Calculated properties

MgB4 (Pnma), on the r2SCAN structure by AFQMC -> cohesive energy 5.25 eV per atom
olivine-type Mg₂GeSe₄ by vdW-DF3-opt2 -> formation energy -0.8 eV per atom
molybdenum hemicarbide (Pbcn, No. 60) by PET-OMat (a learned potential that was trained on PBE), at its own relaxed structure and not DFT's -> formation energy -0.1 eV per atom; vs experiment: formation enthalpy -52.3 kJ/mol (orthorhombic, 298 K)
table salt by HSEsol -> formation energy -2.0 eV per atom; vs experiment: formation enthalpy -411 kJ/mol (298 K, bomb calorimetry)
K2CrO4 (Pnma) by hybrid DFT (HSE06) -> highest phonon at Γ with LO-TO splitting 1020 cm⁻¹
spinel cadmium thioindate, on the r2SCAN structure by TASK -> computed band gap 2.8 eV; vs experiment: band gap 2.28 eV (spinel, 300 K, indirect, allowed, optical)
thallium gallium ditelluride (I4/mcm, No. 140) by revTPSS -> lattice constant a 8.410 Å, lattice constant c 6.825 Å; vs experiment: a = 8.43, c = 6.858 Å (TlSe type, 298 K, X-ray powder diffraction)
zinc-blende cadmium(II) sulfide (F-43m, No. 216) by r²SCAN+rVV10 -> longitudinal speed of sound 4.20 km/s, transverse speed of sound 1.83 km/s, Debye temperature 207 K; vs experiment: CdS (P63mc): longitudinal speed of sound 4.25 km/s (single crystal, low temperature, resonant Brillouin scattering), Debye temperature 219 K; CdS (hexagonal, point group 6mm, P63mc): transverse speed of sound 1800 m/s (single crystal, shear mode)
CsCl-type MgAg by hybrid DFT (HSE06) -> elastic constant C33 81.6 GPa, elastic constant C44 50.8 GPa, elastic constant C66 50.8 GPa; vs experiment: C44 47.55 GPa (beta', single crystal, 300 K)
half-Heusler TiPtSn (F-43m, No. 216) by PBE0 -> lattice constant a 6.166 Å; vs experiment: a = 6.16 Å (diffraction)
Ti4O7 (P-1) by r²SCAN+rVV10 -> cohesive energy 6.92 eV per atom; vs experiment: cohesive energy 6.5843 eV per atom (triclinic, 0 K)
PdPb2 (I4/mcm) by PBE0 -> volume 23 Å³ per atom; vs experiment: volume 22.95 Å³/atom (diffraction)
alpha-trimagnesium dibismuthide (P-3m1, No. 164) by rVV10 -> bulk modulus 35 GPa; vs experiment: bulk modulus 37 GPa (trigonal CaAl2Si2-type, 300 K, equation of state fit to powder XRD)
rock-salt tin monotelluride (Fm-3m, No. 225) by PBE+D3 (remark: without LO-TO splitting) -> highest zone-center phonon 35 cm⁻¹; vs experiment: zone-centre TO phonon 3.2 meV (rock salt, 4 K)
monazite-type lead(II) chromate by r²SCAN+D3 (remark: D3 may have made this false) -> volume 14 Å³ per atom; vs experiment: volume 14.62 Å³/atom (diffraction)
gamma-cuprous iodide (F-43m, No. 216) by revPBE+D3 -> static dielectric constant 7; vs experiment: static permittivity 6.5 (experimental value quoted from Hanson et al.)
KSb₅S₈ (Pc, No. 7), on the r2SCAN+rVV10 structure by mTASK -> computed band gap 2.4 eV; vs experiment: optical gap 1.82 eV (crystalline)
LaFe₄Sb₁₂ (Im-3, No. 204) by MS2 -> magnetic moment 0.1 μB per atom
InPS₄ (I-4, No. 82) by DFT-LDA -> formation energy -0.4 eV per atom
spinel zinc thiochromite by optB88-vdW -> bulk modulus 89 GPa; vs experiment: bulk modulus 96 GPa (300 K, synchrotron powder XRD in a diamond anvil cell with helium)
L12 PdCu₃ by HSE06+D3 -> lattice constant a 3.633 Å; vs experiment: a = 3.662 Å (α', ordered Cu3Au type)
CsYZnSe₃ (Cmcm, No. 63) by PBE+D3 -> formation energy -1.4 eV per atom
LiLuF4 (I41/a) by DFT (r2SCAN) -> isotropic shear modulus 37.3 GPa, isotropic Young's modulus 99.2 GPa, isotropic Poisson's ratio 0.328, elastic constant C11 142 GPa, elastic constant C12 62.5 GPa, elastic constant C13 70.7 GPa
orthorhombic copper cadmium germanium sulfide by r²SCAN-L -> formation energy -0.5 eV per atom
bismuthinite (bismuth trisulfide), on the r2SCAN+rVV10 structure by G₀W₀@r²SCAN, plus r²SCAN's shift by spin-orbit coupling -> computed band gap 1.5 eV; vs experiment: band gap 1.3 eV (orthorhombic)
beta-disodium disulfide (P6₃/mmc, No. 194) by DFT (PBEsol) -> volume 22 Å³ per atom; vs experiment: Na2S2 (R-3m): volume 26.23 Å³/atom (diffraction)
Ba₂SmInSe₅ (Cmc2₁, No. 36) by HSEsol (remark: 4f levels left out) -> computed least direct gap 1.94 eV
CsYTe₃O₈ (R-3, No. 148) by r²SCAN+D4 -> formation energy -1.9 eV per atom
SbSBr (Pnma), on the r2SCAN+rVV10 structure by r²SCANh -> computed least direct gap 2.64 eV; vs experiment: optical gap 2.22 eV (optical absorption)
chalcopyrite copper indium ditelluride by DFT (PBE) -> volume 31 Å³ per atom; vs experiment: volume 29.33 Å³/atom (diffraction)
wulfenite (lead(II) molybdate) by optB86b-vdW -> elastic constant C33 95.4 GPa, elastic constant C44 27.0 GPa, elastic constant C66 40.6 GPa; vs experiment: C33 95 GPa (wulfenite, single crystal, 298 K), C44 26.7 GPa (experiment of Coquin 1971), C66 33.7 GPa (experiment of Coquin 1971)
BiMnO3 (C2/c) by r²SCAN+U -> formation energy -1.7 eV per atom